Computed values

- tetragonal WRu5Al4 [No. 123]: r2SCAN volume 13.6 Å³ per atom
- hexagonal Hf4AlSiC2 [No. 187]: MACE-MPA-0 (machine-learned potential) elastic constant C44 109.8 GPa, Poisson's ratio (Hill average) 0.236, longitudinal speed of sound in a polycrystal 5.214 km/s, transverse speed of sound in a polycrystal 3.064 km/s, elastic Debye temperature 400.4 K
- orthorhombic SrZnO2 [No. 63], using the BaZnO2 cell parameters: r²SCANh calculated band gap 2.97 eV; vs observed: SrZnO2 (Pnma): band gap 3.95 eV (nanostructure, optical absorption edge)
- tetragonal Hf3TiRh2 [No. 99]: HSE06 lowest optical phonon at the zone centre (negative if imaginary) 64.62 cm⁻¹
- HgSc2Se2Te2 [C2]: HSE06 formation energy -1.07 eV per atom
- Zn2SnTe4 [I-4]: PBEsol lowest optical phonon at the zone centre (negative if imaginary) 49.46 cm⁻¹
- tetragonal ZnO [No. 108], -3% equibiaxial strain in (110): PBEsol volume 12.8 Å³ per atom; vs observed: unstrained ZnO (P63mc): volume 11.90 Å³/atom (293 K, diffraction)
- tetragonal LiBeAs [No. 129], -1.5% equibiaxial strain in (100): LDA calculated band gap 0.80 eV
- tetragonal Sc3NiAu2 [No. 123]: PBEsol+DMFT largest lasting moment of a d shell in the paramagnet 0.084 μB, largest instantaneous moment of a d shell 1.014 μB, mass enhancement of the quasiparticles 1.073
- YLuBiO2 [I4mm]: r2SCAN formation energy -2.92 eV per atom
- TaW3Mo3Al [R3]: LDA density of states within about 0.2 eV of the Fermi level 0.775 states/eV per atom
- hexagonal Ti2Sn [No. 194]: r2SCAN lowest optical phonon at the zone centre (negative if imaginary) 78.97 cm⁻¹
- orthorhombic Ag2SiSeTe2 [No. 36]: PBEsol bulk modulus 51 GPa
- SrZn2P2 [P-3m1]: PBEsol+SOC electron effective mass 0.32 electron masses
- trigonal Be2CdZnO4 [No. 156]: DD-r²SCANH+SOC calculated band gap 2.68 eV
- Ca3Ga2O6 [I4/mmm], at 6 GPa: r2SCAN lattice constant a 3.722 Å, lattice constant c 18.66 Å, density 4.570 g/cm³, mean distance to the nearest neighbour 1.979 Å
- monoclinic KRbMg3GeP4 [No. 3], uniaxial [001] strain of +1.2%: PBEsol volume 24.8 Å³ per atom
- Nb2PtAu [I4/mmm]: WC density of states within about 0.2 eV of the Fermi level 0.711 states/eV per atom, mean Fermi velocity 5.370 10⁵ m/s
- triclinic Li4Sn2Se3STe2 [No. 1]: PBEsol+D3(BJ)+U calculated band gap 1.48 eV
- orthorhombic InAl2PAs2 [No. 71]: LDA lowest optical phonon at the zone centre (negative if imaginary) 85.93 cm⁻¹
- rhombohedral KNa2BiBr6 [No. 146]: MACE-MPA-0 (machine-learned potential) bulk modulus 14 GPa
- Cr3Rh [Pm-3m]: PBEsol formation energy 0.15 eV per atom
- Gd3GaO [Pm-3m], -2.4% uniaxial strain along [001]: HSE12s (remark: not the ground state) magnetic moment 4.52 μB per atom
- NaLi2Bi [Immm]: SevenNet-0 (machine-learned potential) formation energy -0.49 eV per atom
- tetragonal NaMgAsO4 [No. 82], pressure: 20 GPa: HSE06 lattice constant a 5.129 Å, lattice constant c 6.037 Å, density 3.893 g/cm³, mean distance to the nearest neighbour 1.760 Å
- monoclinic Au2AsPO8 [No. 5]: mBJ calculated smallest direct gap 2.963 eV
- K2CdSnS4 [C2], +0.8% uniaxial strain along [010]: AM05 calculated smallest direct gap 2.018 eV
- rhombohedral PdMgF6 [No. 148], using the PdZnF6 cell parameters: r2SCAN lowest optical phonon at the zone centre (negative if imaginary) 141.7 cm⁻¹
- Co2NiGe2 [R3m], at 12 GPa: r2SCAN density of states within about 0.2 eV of the Fermi level 0.463 states/eV per atom
- trigonal Y3As2Bi [No. 164], +1.6% (0001) biaxial strain, out-of-plane dimension fixed: LDA density of states within about 0.2 eV of the Fermi level 0.194 states/eV per atom
- tetragonal CsNa2BN2 [No. 139]: TASK electron effective mass 0.60 electron masses
- orthorhombic Zr4CN3 [No. 65]: PBEsol volume 12.0 Å³ per atom